Simulation summary

lanthanum lutetium aluminum oxide (LaLuAl2O6) [R3, rhombohedral]; GGA-PBE; volume: 10.8 A^3/atom
Si [Cmcm, orthorhombic]; r²SCAN; volume: 20.2 A^3/atom; vs measured: Si (Fd-3m): volume = 20.02 Å³/atom (300 K, diffraction)
NbAl [P-6m2]; PET-OMat-S (machine-learned potential); volume: 17.5 A^3/atom
TlInIBr [P4mm, tetragonal]; GGA-PBE; volume: 36.3 A^3/atom
intermetallic AgCuAl2 [R3m, rhombohedral]; MACE-MPA-0 (machine-learned potential); volume: 15.5 A^3/atom
Ga4N3As [Amm2]; GGA-PBEsol; volume: 13.9 A^3/atom
vanadium niobium oxide (VNbO4) [I4_1md, tetragonal]; SevenNet-0 (machine-learned potential); volume: 11.7 A^3/atom
ZnGeO3 [C2/m, monoclinic]; rigid-ion Morse (force field); volume: 10.8 A^3/atom
SnSiO4 [I-4, tetragonal]; GGA-PBE; volume: 18.5 A^3/atom
HfSnS2Se2 [Pm, monoclinic]; PBE+D3(BJ); volume: 23.9 A^3/atom
ruthenium vanadium tungsten oxide (RuV2WO10) [Pmn2_1, orthorhombic]; PET-OMat-S (machine-learned potential); volume: 16.7 A^3/atom
tantalum vanadium nitride (TaVN2) [P-6, hexagonal]; GGA-PBE; volume: 10.4 A^3/atom